- Hf6PtSn (P3): r2SCAN volume per atom 20 A^3/atom
- hexagonal Ca1 Ga4 Mg1 (P6/mmm, no. 191): SCAN+rVV10 volume per atom 19 A^3/atom
- tetragonal Ge2 Ni2 Pt1 W1 (P4mm, no. 99): HISS volume per atom 13 A^3/atom
- 8H-carborundum: PBEsol volume per atom 10 A^3/atom [lab value: volume = 10.34 Å³/atom (8-layer polytype, diffraction)]
- CsCl-type AgMg: PBEsol volume per atom 18 A^3/atom [lab value: volume = 18.00 Å³/atom (diffraction)]
- cubic Ag1 F6 Fr2 (Fm-3m, no. 225): PBEsol volume per atom 21 A^3/atom
- triclinic C22H10Cl4N2 (P-1, no. 2), 1 GPa: PET-MAD-S 1.6+D3(BJ) (machine-learned potential) volume per atom 12 A^3/atom [lab value: C22H10Cl4N2 (P-1) at ambient pressure: volume = 12.57 Å³/atom (174 K, diffraction)]
- tetragonal Mn1 Ni4 Pt3 (P4/mmm, no. 123), (001) biaxial strain, ε = +0.5%: r2SCAN (remark: not the ground state; doubtful) volume per atom 13 A^3/atom
- trigonal Cl4 Sb4 Se3 Te1 (P3m1, no. 156): LDA volume per atom 27 A^3/atom
- cubic Ga12 Zr1 (Fm-3m, no. 225): HISS volume per atom 22 A^3/atom
- Ni5In2 (Cccm), +3% biaxial strain in the (001) plane: HSE12s volume per atom 14 A^3/atom
- face-centered cubic argon, 4.5 GPa: vdW-DF-cx volume per atom 26 A^3/atom
- orthorhombic Al3 Cu1 Rh4 (Pmmm, no. 47), 1.5 GPa: SG4 volume per atom 13 A^3/atom
- rhombohedral iridium(VI) oxide (IrO3) (R-3c, no. 167), (11-20) biaxial strain, ε = +2%: r2SCAN volume per atom 11 A^3/atom
- TiGeO4 (I-4m2): CHGNet 0.3.0 (machine-learned potential) volume per atom 11 A^3/atom
- rhombohedral Al1 Cd1 Sb1 Se1 (R3m, no. 160): Hartree-Fock volume per atom 30 A^3/atom